LuCuTe₂ (P2/m)
functional: r2SCAN+rVV10
V/N: 27 Å3/atom

Ti4Ta5Ru9 (P-3m1)
functional: PBE
V/N: 15 Å3/atom

Co₃Se₄O₁₀Cl₂ (C2/m)
functional: r2SCAN+rVV10
V/N: 14 Å3/atom

L12 TiRh₃
functional: PBE
V/N: 14 Å3/atom
observed: volume = 13.96 Å³/atom (diffraction)

Er₂RhPdH (P4/mmm)
functional: r2SCAN
V/N: 17 Å3/atom

Hf2WO6 (Cmmm)
functional: r2SCAN
V/N: 12 Å3/atom

LiPmO₂ (P4/mmm)
functional: r2SCAN
V/N: 12 Å3/atom

chalcopyrite cadmium germanium diarsenide (I4̄2d)
functional: r2SCAN+rVV10
V/N: 25 Å3/atom

La₂CH₂ (Pnma)
functional: r2SCAN+rVV10
V/N: 17 Å3/atom

BaAs2O6 (P-31m)
functional: r2SCAN+rVV10
V/N: 13 Å3/atom

Rb₄SbBr (P4/mmm)
functional: r2SCAN+rVV10
V/N: 49 Å3/atom

Na₄FeO₃ (Cm)
functional: r2SCAN
V/N: 14 Å3/atom
observed: Na4FeO3 (Cc): volume = 14.99 Å³/atom (diffraction)

K2PdSb2 (Cmcm)
functional: r2SCAN
V/N: 33 Å3/atom

LaNi₃Cu₂As₃ (Cmcm)
functional: r2SCAN
V/N: 15 Å3/atom

TlTiF₄ (Imma)
functional: r2SCAN
V/N: 18 Å3/atom

KNbWO₆ (Ima2)
functional: r2SCAN
V/N: 16 Å3/atom

CuCo₂FeS₄ (C2)
functional: r2SCAN
V/N: 18 Å3/atom

tantalum(V) oxide (I4₁/amd)
functional: r2SCAN
V/N: 14 Å3/atom
observed: Ta2O5 (Pmmm): volume = 12.73 Å³/atom (diffraction)

Mn₂Cr₂VSe₆ (R3̄)
functional: r2SCAN
V/N: 20 Å3/atom

Pb₂PtI₆ (P2₁/c)
functional: r2SCAN
V/N: 38 Å3/atom

BaAg₂SnSe₄ (I222)
functional: r2SCAN
V/N: 29 Å3/atom
observed: volume = 27.81 Å³/atom (298 K, diffraction)

CoFe₂O₂F₄ (P4₂/mnm)
functional: r2SCAN
V/N: 11 Å3/atom

Gd₂MnFeC₄ (Pmm2)
functional: r2SCAN
V/N: 13 Å3/atom

GdGa₃ (P6₃/mmc)
functional: r2SCAN
V/N: 19 Å3/atom

Hg₂CoTaO₆ (R3̄)
functional: r2SCAN
V/N: 11 Å3/atom

Mn₂CoP₂ (P4₂/nmc)
functional: r2SCAN
V/N: 13 Å3/atom

LiNbIrSn (F4̄3m)
functional: r2SCAN
V/N: 16 Å3/atom

VHO (P4/mmm)
functional: r2SCAN
V/N: 9 Å3/atom

AlTe (P63/mmc)
functional: rev-vdW-DF2
V/N: 31 Å3/atom

Rb2PdI5 (P4/mmm)
functional: r2SCAN+rVV10
V/N: 41 Å3/atom

SiTe4 (P-4)
functional: r2SCAN
V/N: 37 Å3/atom

TlPrTe₂ (R3̄m)
functional: r2SCAN+rVV10
V/N: 37 Å3/atom